GGA-PBEsol run on NbCuNi [Pma2] finished: E_form = -0.05 eV atom⁻¹
r2SCAN+D3(BJ) run on Zr3S4Te2 [P3m1], at 4.5 GPa finished: volume strain εV = -9.628 %
HSE run on Ag₃GeTe₄ [Pmn2₁] finished: computed band gap = 0.00 eV
rSCAN run on Ag₂CdSiSeTe₃ [Aem2], ordered Cm structure with 42% unlike-atom pairs (remark: doubtful: it includes the strain energy of another functional's geometry) finished: energy relative to the Cm ordering with 50% unlike pairs = 1.001 meV per atom
r²SCAN run on TaPd₈ [I4/mmm] finished: elastic stiffness constant C33 = 247.7 GPa, elastic stiffness constant C44 = 98.69 GPa, Hill-averaged Poisson ratio = 0.347, aggregate compressional wave velocity VP = 4.775 km/s, aggregate shear-wave velocity VS = 2.310 km/s, elastic Debye temperature θD = 313.2 K
WC run on Co₂Al₃ [I4/mmm] finished: magnetization M = 0.19 μ_B/atom
GGA-PBEsol run on Cd2Pb2SeTe3 [Amm2] finished: computed band gap = 0.30 eV
r²SCAN run on BaLiBi [P63/mmc] finished: electron effective mass m* = 0.35 mₑ
WC run on Ti₅In₄Ge [P4/mmm] (remark: doubtful: it includes the strain energy of another functional's geometry) finished: E_form = -0.28 eV atom⁻¹
HSE run on LaYO3 [P-6m2], +0.8% biaxial strain in the (0001) plane finished: a = 6.185 Å, c = 3.130 Å, D_calc = 4.417 g/cm³, mean nearest-neighbor separation = 2.338 Å, distance from yttrium to the closest atom in its first coordination shell = 2.314 Å, longest Y–X distance (X = first-shell neighbor) = 2.314 Å
MS1 run on Na₂ZrSeO₆ [R-3], biaxially strained by +2% in the (0001) plane finished: volume = 11.5 A^3/atom
HSE run on MgGa₂HfO₆ [R3], [0001] axis strained uniaxially by -1.5% finished: a = 5.145 Å, c = 13.58 Å, D_calc = 7.012 g/cm³, mean nearest-neighbor separation = 1.946 Å, distance from magnesium to the closest atom in its first coordination shell = 2.055 Å, longest Mg–X distance (X = first-shell neighbor) = 2.137 Å
HSE run on BaRhIrSn2 [I-4m2], +2.4% biaxial strain in the (100) plane finished: density of states N(E) averaged over approximately EF ± 0.2 eV = 0.254 states/eV per atom, elastic strain energy = 9.939 meV per atom, half-trace of the in-plane stress tensor (compression negative) = 2.646 GPa
rVV10 run on C₁₈H₈N₄O₂ [C2/m], under 0.5 GPa (remark: doubtful) finished: electron effective mass m* = 1.29 mₑ
PET-OMat-S (machine-learned potential) run on V₂CrRh₅ [Amm2], ordered Amm2 structure with 100% unlike-atom pairs (remark: not the ground state) finished: volume = 13.6 A^3/atom
PET-MAD-S 1.6 (machine-learned potential) run on Sc₄AsSb₂Bi [P2/m] (remark: without LO-TO splitting) finished: highest optical phonon frequency at Γ = 244 cm⁻¹
GGA-PBEsol run on CoAg2Cu2 [I4/mmm], +2% biaxial strain in the (001) plane finished: density of states N(E) averaged over approximately EF ± 0.2 eV = 0.747 states/eV per atom, spin polarization P close to the Fermi level = -59.25 %, largest atomic spin magnetic moment = 1.443 μ_B, local orbital moment on the most magnetic species = 0.103 μ_B, elastic strain energy = 2.132 meV per atom, half-trace of the in-plane stress tensor (compression negative) = 1.180 GPa
DFT-LDA run on TiMo₂Si₃Ge₃ [C2], [010] axis strained uniaxially by +1.2% finished: density of states N(E) averaged over approximately EF ± 0.2 eV = 0.379 states/eV per atom
r²SCAN run on NiAgAl2 [Imm2] finished: density of states N(E) averaged over approximately EF ± 0.2 eV = 0.384 states/eV per atom, average Fermi velocity = 6.965 10⁵ m/s
LAK run on NiIrCu6 [P4/mmm], +2% biaxial strain in the (001) plane finished: density of states N(E) averaged over approximately EF ± 0.2 eV = 0.607 states/eV per atom
GGA-PBEsol run on ordered Ge₁.₅Si₁.₅N₄ [R3], +1.5% biaxial strain in (0001), no Poisson relaxation finished: mean nearest-neighbor separation = 1.782 Å, distance from nitrogen to the closest atom in its first coordination shell = 1.747 Å, longest N–X distance (X = first-shell neighbor) = 1.875 Å
rev-vdW-DF2 run on AgZnBi [Cmcm] finished: volume = 22.4 A^3/atom
PBEsol+D3 run on Ga₂S₃ [I4₁md], uniaxial ε_[001] = +2%, ε⊥ = 0 finished: computed band gap = 2.52 eV; vs experiment: unstrained Ga2S3 (α): optical gap = 3.42 eV (77 K)
M06-SX run on rock salt YSe, [001] axis strained uniaxially by -1.6% finished: volume = 23.5 A^3/atom; vs experiment: unstrained YSe (Fm-3m): volume = 23.76 Å³/atom (diffraction)
HSE run on lithium niobate-type ZnGeO₃, biaxially strained by -1.6% in the (11-20) plane finished: computed band gap = 3.87 eV
mBEEF run on Cu2SnSb [Pmc21], on the lattice of Au2SnSb (remark: doubtful) finished: density of states N(E) averaged over approximately EF ± 0.4 eV = 0.449 states/eV per atom
PBEsol+DMFT run on MnCN₂ [P-6m2], constrained to the FeCN₂ lattice finished: long-time d-shell moment in the paramagnet (maximum over sites) = 4.591 μ_B, maximum instantaneous local moment of a d shell = 4.636 μ_B
HSE run on CsAcTe₂ [P6₃/mmc] finished: computed min. direct gap = 2.964 eV, Voigt–Reuss–Hill shear modulus = 12.92 GPa, isotropic Young's modulus in the Voigt–Reuss–Hill (VRH) scheme = 32.75 GPa, elastic stiffness constant C11 = 41.44 GPa, elastic stiffness constant C12 = 15.88 GPa, elastic stiffness constant C13 = 14.63 GPa
vdW-DF3-opt2 run on La2GeCl2 [R-3m] finished: volume = 30.2 A^3/atom
r2SCAN-L run on SrRh2S6 [P-31m] finished: E_form = -0.61 eV atom⁻¹
r²SCAN run on WMoRuCu [Pmm2], under 5 GPa finished: computed band gap = 0.00 eV
r²SCAN run on Ru₉Pt [P-6m2], under 2.5 GPa finished: a = 2.708 Å, c = 21.47 Å, D_calc = 13.45 g/cm³, mean nearest-neighbor separation = 2.625 Å, distance from platinum to the closest atom in its first coordination shell = 2.708 Å, longest Pt–X distance (X = first-shell neighbor) = 2.769 Å